According to GGA-PBE, LiSbTe2 (R-3m) (-2% (0001) biaxial strain) has an energy relative to the unstrained structure of 5.109 meV atom⁻¹ and an average in-plane normal stress (+ tensile, − compressive) of -1.458 GPa. According to r²SCAN, Na2NiCl4 (I4_1/amd) (non-spin-polarized) has a cell volume per atom of 21 Å3/atom. According to GGA-PBE, γ-tungstic oxide (uniaxial strain ε = +1% along [100]) (remark: doubtful) has a direction-averaged hole mass m_h (harmonic mean) of 1.665 mₑ. According to GGA-PBEsol, In2GaAlAs4 (R3m) has a length of lattice vector a of 4.162 Å, a c of 40.78 Å, a volumetric mass density of 5.098 g/cc and a mean nearest-neighbour distance of 2.513 Å. According to B3LYP, In2GaAlN4 (P-42m) has a theoretical E_g^dir of 2.207 eV. At the PBEsol0 level, B20 cobalt monosilicide (under biaxial strain of -3% in the (001) plane, other dimensions fixed) (remark: doubtful: the step to a band edge, which was taken from another method's bands, may not hold here) shows a theoretical E_g^dir of 0.871 eV. According to GGA-PBE, marcasite-type osmium diantimonide has a volumetric mass density of 10.90 g/cc, a mean nearest-neighbour distance of 2.653 Å, a length of lattice vector a of 6.011 Å, a unit-cell parameter b of 6.759 Å, a c of 3.253 Å and a mean distance d_avg of the 4 nearest atoms from the Sb site of 2.736 Å. When it is measured, the density is 11.291 g/cm³ (loellingite) and a = 5.941, b = 6.687, c = 3.211 Å (diffraction, on the paper's own axes). According to r²SCAN, Ge2ZrSiO6 (P4/mmm) has a cell volume per atom of 12 Å3/atom. According to PET-OMAD-S (machine-learned potential), a 2D sheet of SbInSe2Te (biaxially strained in plane by +2%) has a lowest zone-centre optic mode frequency (negative when imaginary) of 26.17 cm^-1. According to GGA-PBE, Fe7Ni (Cmmm) has a magnetic moment per atom of 2.1 μB/atom. According to AM05, YNi3 (Pm-3m) has a bulk modulus B_0 of 133 GPa. According to HSE06@PBE, Ga2AlBN4 (P3m1) (at 2 GPa) has a theoretical E_g^dir of 4.479 eV. According to LDA, ordered InSe0.5S0.5 (P-6m2) has a bulk modulus B_0 of 32 GPa. At the HSE06+D3(BJ) level, CdHgBe2Se4 (P3m1) (on the lattice of CdHgBe2S4) shows a theoretical E_g^dir of 1.855 eV. According to PET-MAD-S 1.6 (machine-learned potential), In2AlGaAs3Sb (Pmm2) has a cell volume per atom of 27 Å3/atom. At the GGA-PBEsol level, CaSrTiZrO6 (F-43m) shows a lowest zone-centre optic mode frequency (negative when imaginary) of -193.8 cm^-1 and a direction-averaged optical dielectric constant of 5.353. At the HSEsol level, a 2D sheet of ordered W0.5Mo0.5S2 shows an EA of 3.9 eV. At the GGA-PBE level, Al2Ru (Fm-3m) shows a theoretical bandgap of 0.0 eV. In the lab, Al2Ru (Fddd) shows a band gap of 0.3 eV (polycrystal, 95% dense, Arrhenius fit of resistivity above 500 K). At the SevenNet-0+D3(BJ) (machine-learned potential) level, orthorhombic dicalcium silicide (-3% strain along the [010] axis, no transverse cell relaxation) shows a lowest zone-centre optic mode frequency (negative when imaginary) of 88.53 cm^-1. At the PBE+D3(BJ) level, ordered ReS0.5Se1.5 (P3m1) shows a cell volume per atom of 18 Å3/atom. At the PBE+D3(BJ) level, ZnSnN2 (R3m) (+0.75% biaxial strain in the (11-20) plane) shows an energy relative to the unstrained structure of 1.196 meV atom⁻¹ and an average in-plane normal stress (+ tensile, − compressive) of 1.790 GPa. According to r²SCAN+rVV10, shcherbinaite (vanadia) has a theoretical bandgap of 2.0 eV. Experimentally, it has a band gap of 2.2 eV. According to rVV10, NbWTa2S3Te3Se2 (P3m1) (-1% (0001) biaxial strain) has a relative change in the (0001) interplanar spacing of 0.381 %. According to RPBE, Ge4S2SeTe (Cm) (uniaxial strain ε = +1.5% along [001]) (remark: doubtful: it relaxed to a cell whose proportions differ from the given one's by over 8%) has a CBM effective mass of 0.29 mₑ.